| Formula | Space group | Case | Theory | Remark | Result | observed |
|---|---|---|---|---|---|---|
| orthorhombic NiCu2Sn | No. 59 | at the lattice parameters of AgCu2Sn | PBEsol | - | density of states within about 0.2 eV of the Fermi level 0.523 states/eV per atom | - |
| PtPdSi2 | Pmc21 | - | WC | - | density of states within about 0.2 eV of the Fermi level 0.254 states/eV per atom | - |
| calomel (HgCl) | - | - | r²SCAN | - | hole mass (harmonic mean over directions) 1.230 m_e | - |
| monoclinic ordered Ta0.5Nb0.5Sb | No. 7 | - | PET-OMAD-S (machine-learned potential) | - | bulk modulus 140 GPa | - |
| trigonal ordered Cd0.625Hg0.125Zn0.25Se | No. 156 | uniaxial strain ε = +2% along [0001] | Stillinger-Weber (force field) | - | energy relative to the unstrained cell 2.596 meV/atom; uniaxial stress, positive in tension 1.606 GPa | - |
| trigonal Cd3SeTe2 | No. 156 | - | PET-OMAD-S (machine-learned potential) | - | elastic constant C44 12.17 GPa; Poisson's ratio (Hill average) 0.353; longitudinal speed of sound in a polycrystal 3.285 km/s; transverse speed of sound in a polycrystal 1.565 km/s; elastic Debye temperature 164.8 K | - |
| cubic Ca2OsH6 | No. 225 | -1% equibiaxial strain in (110) | PBEsol | - | calculated smallest direct gap 2.667 eV | - |
| cubic ScN | No. 216 | at the lattice parameters of GaN | PBE | - | electron effective mass 0.80 electron masses | - |
| cubic PtFe | No. 221 | - | PBE | not the ground state; without LO-TO splitting | highest zone-center phonon 159 cm⁻¹ | - |
| orthorhombic SnRuSe4 | No. 65 | - | PBEsol | doubtful: it includes the strain energy of another functional's geometry | formation energy -0.05 eV per atom | - |
| trigonal SnCd2Se2Te | No. 156 | - | r²SCAN | - | density of states within about 0.2 eV of the Fermi level 0.116 states/eV per atom | - |
| orthorhombic Ti2TaMo3 | No. 65 | +2% equibiaxial strain in (001) | PBEsol | - | density of states within about 0.2 eV of the Fermi level 1.011 states/eV per atom; energy relative to the unstrained cell 9.433 meV/atom; mean in-plane stress, positive in tension 5.024 GPa | - |
| orthorhombic Ba3ZrTi2O9 | No. 35 | +0.8% equibiaxial strain in (100) | PBEsol | - | energy relative to the unstrained cell 1.286 meV/atom; mean in-plane stress, positive in tension 2.191 GPa | - |
| hexagonal Sn2CGe | No. 187 | - | rev-vdW-DF2 | - | density of states within about 0.2 eV of the Fermi level 0.692 states/eV per atom | - |
| rhombohedral SrMgOS | No. 160 | at a pressure of 12 GPa | PBE | - | hole mass (harmonic mean over directions) 0.624 m_e | - |
| monoclinic ordered K0.5Li0.5TaO3 | No. 5 | -1% equibiaxial strain in (010) | PBEsol | - | longest distance from K to its first shell of neighbours 3.282 Å; strain normal to the (010) plane 0.650 % | - |
| orthorhombic Hf3Ni2Si3 | No. 63 | +0.8% equibiaxial strain in (010) | r²SCAN | - | longest distance from Ni to its first shell of neighbours 2.391 Å; strain normal to the (010) plane -0.739 % | - |
| NiPt | R-3m | - | AM05 | - | density of states within about 0.2 eV of the Fermi level 1.524 states/eV per atom; mean Fermi velocity 3.283 10⁵ m/s; spin polarisation near the Fermi level -62.79 %; largest spin moment on one atom 0.746 μB | Ni0.5Pt0.5 (alloy, Fm-3m): ordered moment 0.28 μB (for Ni, magnetic diffuse neutron scattering) |
| defect chalcopyrite CdIn2Te4 | - | - | r²SCAN | - | volume 36.4 Å³ per atom | volume 34.10 Å³/atom (diffraction) |
| tetragonal LaMnPO | No. 129 | at a pressure of 4 GPa | r²SCAN | - | magnetic moment 0.00 μB per atom | - |
| Ge6Si5C | P3m1 | - | PBEsol | - | density of states within about 0.4 eV of the Fermi level 0.093 states/eV per atom | - |
| monoclinic TaHfSi2 | No. 11 | - | PET-MAD-S 1.6 (machine-learned potential) | - | shear modulus (Hill average) 107.5 GPa; Young's modulus (Hill average) 267.0 GPa | - |
| tetragonal ordered Hf0.5Ti0.5O2 | No. 119 | uniaxial strain ε = -1% along [001] | HSE06 | - | calculated smallest direct gap 3.996 eV | - |
| monoclinic ordered PdGe0.25Si0.75 | No. 11 | - | TPSS | - | volume 15.0 Å³ per atom | - |